Computed values

Formula	Space group	Case	Theory	Remark	Result	lab value
FrLiHgS₂	I4̄m2, #119	In substitutional on Hg (InHg), In doping level: 20%	DFT (PBEsol)	-	calculated largest Eg near the Fermi energy 1.122 eV; calculated HOMO-LUMO energy gap ΔEHL 0.000 eV	-
Sr2SbBr	R-3m	Te substituting for Sb, 1 in 7	HSE06 hybrid DFT	-	calculated largest Eg near the Fermi energy 1.560 eV; calculated HOMO-LUMO energy gap ΔEHL 0.000 eV	-
Li₂BaSiSSe₃	Cm, #8	-	PBEsol+D3(BJ)	-	calculated largest Eg near the Fermi energy 2.015 eV; calculated HOMO-LUMO energy gap ΔEHL 2.015 eV	-
Be₂Zn₄SSe₅	P3m1, #156	-	HSE06 hybrid DFT	-	calculated largest Eg near the Fermi energy 2.866 eV; calculated HOMO-LUMO energy gap ΔEHL 2.866 eV	-
Cs2TlSb	P21/m	-	HISS	-	calculated largest Eg near the Fermi energy 0.886 eV; calculated HOMO-LUMO energy gap ΔEHL 0.886 eV	-
double perovskite Ba₂YSbO₆	-	Mo substitutional on Sb (MoSb), 1 out of 4	DFT (PBEsol)	-	calculated largest Eg near the Fermi energy 2.598 eV; calculated HOMO-LUMO energy gap ΔEHL 0.000 eV	-
KMo₂O₂Cl₇	C2/c, #15	Se substitutional on Cl (SeCl) (site 4 of 4), 1 out of 14	PBEsol0	-	calculated largest Eg near the Fermi energy 3.077 eV; calculated HOMO-LUMO energy gap ΔEHL 3.077 eV; total spin moment per cell 3 Bohr magnetons; largest atomic spin magnetic moment 0.455 Bohr magnetons	-
Sr₂TiO₃F₂	P4/nmm, #129	-	M05-2X	-	calculated largest Eg near the Fermi energy 7.573 eV; calculated HOMO-LUMO energy gap ΔEHL 7.573 eV	band gap = 3.36 eV (powder, 295 K, diffuse reflectance)
InNbO₄	P2/c, #13	Ag substitutional on In (AgIn), Ag doping level: 12.5%	DFT (PBEsol)	doubtful: the cells may differ in a second way, such as a distortion that only some of them made, so their differences needn't come from the stated change	calculated largest Eg near the Fermi energy 2.224 eV; calculated HOMO-LUMO energy gap ΔEHL 0.556 eV	-
ordered InSe₀.₇₅S₀.₂₅	Pm, #6	neutral Se monovacancy (VSe) (site 1 of 3), calculated in a cell of 32 atoms	GW (G₀W₀@r2SCAN)	-	calculated largest Eg near the Fermi energy 1.412 eV; calculated HOMO-LUMO energy gap ΔEHL 1.412 eV	-
Cu3PS4	Pmn21	-	HSEsol	-	calculated largest Eg near the Fermi energy 2.216 eV; calculated HOMO-LUMO energy gap ΔEHL 2.216 eV	-
Sn₁₂GeSiO₁₆	P3m1, #156	neutral Sn monovacancy (VSn) (site 3 of 4), calculated in a cell of 30 atoms	HSE06 hybrid DFT	-	calculated largest Eg near the Fermi energy 2.007 eV; calculated HOMO-LUMO energy gap ΔEHL 0.083 eV	-
Sr₂CaPbS₄	P2/m, #10	neutral S monovacancy (VS) (next to 1 Ca, 2 Pb and 3 Sr), calculated in a cell of 32 atoms	HSE06 hybrid DFT	-	calculated largest Eg near the Fermi energy 1.608 eV; calculated HOMO-LUMO energy gap ΔEHL 1.608 eV	-
Al₆N₅As	R3, #146	Ge substitutional on As (GeAs), 1 out of 4	r2SCAN meta-GGA	-	calculated largest Eg near the Fermi energy 1.703 eV; calculated HOMO-LUMO energy gap ΔEHL 0.606 eV	-
Cu₂Ti₃O₈	C2/m, #12	neutral Ti monovacancy (VTi) (site 1 of 2), calculated in a cell of 26 atoms	M08-SO	not the ground state; doubtful	calculated largest Eg near the Fermi energy 4.099 eV	-
beta-GaSe	-	-	optPBE-vdW	-	calculated largest Eg near the Fermi energy 0.964 eV; calculated HOMO-LUMO energy gap ΔEHL 0.964 eV	band gap = 2.0 eV
LiCuAl₂Se₄	I4̄2m, #121	-	HSE06 hybrid DFT	-	calculated largest Eg near the Fermi energy 2.567 eV; calculated HOMO-LUMO energy gap ΔEHL 2.567 eV	-
SrTe₂	I4/mcm, #140	neutral Te monovacancy (VTe), calculated in a cell of 48 atoms	DFT (PBEsol)	-	calculated largest Eg near the Fermi energy 0.245 eV; calculated HOMO-LUMO energy gap ΔEHL 0.245 eV	-
BaGaSnH	P3m1, #156	Bi substitutional on Sn (BiSn), 1 out of 9	HSE06 hybrid DFT	-	calculated largest Eg near the Fermi energy 0.396 eV; calculated HOMO-LUMO energy gap ΔEHL 0.000 eV	-
CsRbNa2Se2	P4mm	-	r2SCAN meta-GGA	-	calculated largest Eg near the Fermi energy 2.570 eV; calculated HOMO-LUMO energy gap ΔEHL 2.570 eV	-
ordered Ge₀.₁₈₇₅Si₀.₈₁₂₅	P1, #1	-	GFN1-xTB (tight binding)	-	calculated largest Eg near the Fermi energy 0.222 eV; calculated HOMO-LUMO energy gap ΔEHL 0.222 eV	-
BaSi4O9	P-6c2	B substituting for Si (6-fold site), 1 in 8	HSE06 hybrid DFT	-	calculated largest Eg near the Fermi energy 3.689 eV; calculated HOMO-LUMO energy gap ΔEHL 2.107 eV; total spin moment per cell 1 Bohr magnetons; largest atomic spin magnetic moment 0.615 Bohr magnetons	-
Cu2ZnSnO4	C2/m	-	TPSSh	-	calculated largest Eg near the Fermi energy 1.285 eV; calculated HOMO-LUMO energy gap ΔEHL 1.285 eV	-
MgB4	Pnma	-	r2SCAN meta-GGA	-	calculated largest Eg near the Fermi energy 0.445 eV; calculated HOMO-LUMO energy gap ΔEHL 0.445 eV	-